Task: estimate the PBEsol result for Co4 Fe4 Ge3 Si1 in No. 2.
Answer: net magnetic moment μ 0.82 μB per atom

Task: estimate the PBEsol result for lead titanium oxide in No. 11.
Answer: cell volume per atom 15.2 Å³/atom
Experimentally, PbTiO3 (P4mm) has a volume of 12.67 Å³/atom (158 K, diffraction).